Simulation summary

With PBE, we obtain for orthorhombic TiTaSiGe in Pmmm, No. 47 ([100] axis strained uniaxially by +2%) a volume of 16 Å³/atom. With PET-OMAD-S+D3(BJ) (machine-learned potential), we obtain for AuAgTe4 in P2/c (+0.75% uniaxial strain along [010]) (remark: doubtful: it relaxed to a cell whose proportions differ from the given one's by over 8%) a lowest optical phonon at the zone centre (negative if imaginary) of 45.46 cm⁻¹. Calculations on tetragonal Cu₂Mn₂AsSb in P4mm, No. 99 ([001] axis strained uniaxially by +1.2%) with PBEsol (remark: not the ground state) yield a lattice constant a of 3.773 Å, a lattice constant c of 6.398 Å, a density of 7.907 g/cm³, a mean distance to the nearest neighbour of 2.542 Å, a shortest distance from Mn to its first shell of neighbours of 2.442 Å and a longest distance from Mn to its first shell of neighbours of 2.923 Å. With r²SCAN, we obtain for monoclinic HfCoNi₂Si₄ in Pm, No. 6 (pressure: 20 GPa) a density of states within about 0.2 eV of the Fermi level of 0.383 states/eV per atom. Calculations on rhombohedral lithium hexafluorobismuthate in R-3, No. 148 with PBE yield an electron effective mass of 1.23 m_e. With PBEsol, we obtain for monoclinic In₂GaAl₃N₆ in Cm, No. 8 ([010] axis strained uniaxially by +1.6%) a longest distance from In to its first shell of neighbours of 2.172 Å and a mean transverse strain of -0.430 %. With HSE06@PBE, we obtain for a freestanding sheet of SnSSe (+1.5% in-plane uniaxial strain perpendicular to the shortest lattice vector) an ionization potential of 6.6 eV. With PBE, we obtain for trigonal Sn₈C₇Ge in P3m1, No. 156 a density of states within about 0.4 eV of the Fermi level of 0.131 states/eV per atom. Calculations on orthorhombic TiWO₅ in Amm2, No. 38 (+1.2% biaxial strain parallel to (010)) with PET-OMAD-S (machine-learned potential) yield an energy relative to the unstrained cell of 4.860 meV/atom and a mean in-plane stress, positive in tension of 5.043 GPa. Calculations on trigonal Mg₆SeTe₅ in P3m1, No. 156 with PBE yield a lattice constant a of 4.549 Å, a lattice constant c of 22.18 Å, a density of 3.605 g/cm³, a mean distance to the nearest neighbour of 2.755 Å, a shortest distance from Mg to its first shell of neighbours of 2.588 Å and a longest distance from Mg to its first shell of neighbours of 2.824 Å. Calculations on trigonal InGaSb₂ in P3m1, No. 156 with PET-MAD-S 1.6 (machine-learned potential) yield an elastic constant C44 of 20.22 GPa, a Poisson's ratio (Hill average) of 0.266, a Vickers hardness (empirical estimate) of 3.715 GPa, a longitudinal speed of sound in a polycrystal of 3.726 km/s, a transverse speed of sound in a polycrystal of 2.104 km/s and an elastic Debye temperature of 219.5 K. With RPBE, we obtain for bcc columbium a density of states within about 0.2 eV of the Fermi level of 1.567 states/eV per atom, a mean Fermi velocity of 5.419 10⁵ m/s, a shear modulus (Hill average) of 27.21 GPa, a Young's modulus (Hill average) of 77.40 GPa, an elastic constant C11 of 236.7 GPa and an elastic constant C12 of 130.1 GPa. Experimentally, it has a shear modulus of 37 GPa, a Young's modulus of 103 GPa, a C11 of 246 GPa (cubic, single crystal, 298 K) and a C12 of 134 GPa (cubic, single crystal, 298 K). With HSE06@PBE, we obtain for orthorhombic GeSi₃ in Pmn2₁, No. 31 (-1.5% biaxial strain parallel to (001)) (remark: doubtful: the k-points may have missed a band edge, or a crossing of bands) a computed band gap of 1.0 eV. Calculations on rhombohedral ZrRuN₂ in R-3m, No. 166 (sheared by +1.2% between the [0001] and [1-100] axes) with PBEsol (remark: without LO-TO splitting) yield a highest zone-center phonon of 612 cm-1. Calculations on monoclinic potassium hexabromostannate(IV) with PBEsol yield an electron effective mass of 0.55 m_e. Calculations on hexagonal lanthanum oxysulphide in P-3m1, No. 164 ([0001] axis strained uniaxially by -1.2%) with MACE-MPA-0 (machine-learned potential) yield a volume of 20 Å³/atom. Experimentally, unstrained La2O2S (P-3m1) has a volume of 19.70 Å³/atom (diffraction). With PBE, we obtain for orthorhombic Mg₃ZnO₄ in Imm2, No. 44 (+2% axial strain along [100] at fixed cross-section) a mean distance to the nearest neighbour of 2.043 Å, a shortest distance from Mg to its first shell of neighbours of 2.036 Å and a longest distance from Mg to its first shell of neighbours of 2.155 Å. Calculations on rhombohedral CsYF₄ in R-3m, No. 166 with PBE yield a volume of 19 Å³/atom. Calculations on tetragonal TlInClBr in P4mm, No. 99 ([001] axis strained uniaxially by +2%) with LDA yield a hole mass (harmonic mean over directions) of 0.243 m_e, an energy relative to the unstrained cell of 1.005 meV/atom and a uniaxial stress, positive in tension of 0.603 GPa. With PBEsol, we obtain for InSb in Pmmn (-2.25% uniaxial strain along [100]) a density of states within about 0.2 eV of the Fermi level of 0.416 states/eV per atom. With HSEsol, we obtain for monoclinic SrC₂N₂S₂ in C2/c, No. 15 ([010] axis strained uniaxially by -2.4%) a computed band gap of 4.8 eV. With PBE, we obtain for a sheet of InS a mean in-plane Young's modulus of the sheet of 53.89 N/m. Calculations on monoclinic indium(II) selenide ((010) biaxial strain, ε_∥ = +2.25%, ε_⊥ = 0) with PET-OMAD-S+D3(BJ) (machine-learned potential) (remark: without LO-TO splitting) yield a highest zone-center phonon of 203 cm-1. When unstrained InSe (gamma (layered), R3m) is measured, the highest zone-centre phonon is 227 cm⁻¹ (Raman). With PBE, we obtain for monoclinic Hf₃Nb₃C₅ in Cm, No. 8 (-3% biaxial strain parallel to (100)) a density of states within about 0.4 eV of the Fermi level of 0.277 states/eV per atom, an energy relative to the unstrained cell of 34.73 meV/atom and a mean in-plane stress, positive in tension of -15.10 GPa.